Computed values

ZrTiS4 (P-4m2) by DFT (r2SCAN) (remark: doubtful: it includes the strain energy of another functional's geometry) → enthalpy of formation -1.33 eV/atom
Cd2Zn3S5 (R3m), +1.2% biaxial strain in the (0001) plane by DFT (PBEsol) → lattice parameter along the a axis 3.953 angstrom, lattice parameter c 48.08 angstrom, crystal density 4.450 g/cm^3, average nearest-neighbor distance 2.365 angstrom, shortest bond length from S to its first coordination sphere 2.313 angstrom, d_max from S to its first coordination shell 2.518 angstrom
Nb4VSi (P4/mcc) by DFT (PBEsol) → mean atomic volume 16.5 A^3/atom
Mn3ZnFe8O16 (R3m) by PBE+U → lattice parameter along the a axis 6.084 angstrom, lattice parameter c 29.81 angstrom
MgVPCl (P4/mmm), on the lattice of MgVPBr by DFT (PBEsol) → magnetic moment 0.00 μB per atom
TaNbP2 (Pmma) by DFT (PBEsol) → electronic DOS in a window of about ±0.2 eV centered on the Fermi energy 0.581 states/eV per atom, arithmetic mean of the Voigt and Reuss shear moduli 67.87 GPa, isotropic Young's modulus in the Voigt–Reuss–Hill (VRH) scheme 182.3 GPa, Poisson's ratio νH in the Hill approximation 0.343, isotropic aggregate VP 5.663 km s⁻¹, transverse sound velocity vt of the polycrystalline aggregate 2.767 km s⁻¹
YSc2Al3N6 (Amm2) by mBJ → me* 0.53 m_e
ZnPtF6 (R-3), -1% uniaxial strain along [11-20] by HSE06@PBE → computed bandgap energy 4.34 eV
MnTiCl6, sheet by DFT (PBEsol) → ionization energy 6.18 eV
HgZnSeTe (P3m1) by PBE0 → computed direct band gap 0.956 eV
SrAl2HfO6 (P4/mmm) by HSE06+D3(BJ)-ATM → computed direct band gap 4.318 eV
BaSrTi2O6 (P4/mmm), +1.5% biaxial strain in the (100) plane by PET-OMat-S (machine-learned potential) → E(ε) − E(0) 5.404 meV atom⁻¹, mean in-plane stress (negative in compression) 4.416 GPa
WMo (Cmmm) by LDA (VWN) → electronic DOS in a window of about ±0.2 eV centered on the Fermi energy 0.562 states/eV per atom, Fermi-surface average of vF 7.614 10⁵ m/s
Pt3Te2, sheet, -2% biaxial strain in its plane by revPBE → electron work function 3.64 eV
AsNbO4 (Cmmm) by DFT (PBEsol) → crystal density 5.407 g/cm^3, average nearest-neighbor distance 2.000 angstrom, lattice parameter along the a axis 6.711 angstrom, unit-cell parameter b 6.844 angstrom, lattice parameter c 3.100 angstrom, ⟨d⟩ from the As site to its 6 NNs 2.101 angstrom
Ca2VN3 (C2/c), at 6 GPa by DFT (r2SCAN) → computed bandgap energy 2.04 eV
MgZnO2 (Pm) by GLLB-SC → harmonic mean of the directional hole effective masses 1.229 m_e
La3FeAl2O9 (Cmmm) by DFT (PBEsol) → mean atomic volume 10.7 A^3/atom
Mn2NbMoO8 (Pm) by DFT (PBE) → enthalpy of formation -2.01 eV/atom
Sr2ZrRuO6 (P4/mmm) by r2SCAN+rVV10 (remark: not the ground state; doubtful: it includes the strain energy of another functional's geometry) → enthalpy of formation -2.87 eV/atom
wurtzite InP (P6_3mc) by optB88-vdW → isotropic aggregate VP 4.666 km s⁻¹, transverse sound velocity vt of the polycrystalline aggregate 2.552 km s⁻¹, ΘD (elastic) 284.7 K; vs measured: InP (F-43m): longitudinal speed of sound 5.13 km/s; InP (zincblende, F-43m): transverse speed of sound 3.1 km/s (300 K), Debye temperature 321 K (300 K)
LaLuAl2O6 (P-3m1) by DFT (PBE) → arithmetic mean of the Voigt and Reuss shear moduli 62.76 GPa, isotropic Young's modulus in the Voigt–Reuss–Hill (VRH) scheme 166.5 GPa, elastic stiffness coefficient c11 200.2 GPa, elastic stiffness coefficient c12 119.0 GPa, elastic stiffness coefficient c13 141.4 GPa
cubic PbHfO3 by B3LYP → computed direct band gap 4.011 eV; vs measured: PbHfO3 (perovskite, Pbam): band gap 3.4 eV (optical measurement)
KNaH2Se2 (Pm) by DFT (PBE) → enthalpy of formation -0.62 eV/atom